crystal, case, method, volume [Å³ per atom], lab value
antifluorite Na₂Te, "biaxial ε∥ = -1.6%, (001) plane", GGA-PBE, 32.3, unstrained Na2Te (Fm-3m): volume = 32.60 Å³/atom (diffraction)
w-BN, "biaxial ε∥ = +2%, (10-10) plane", revPBE+D3(BJ), 6.0, unstrained BN (F-43m): volume = 5.91 Å³/atom (diffraction)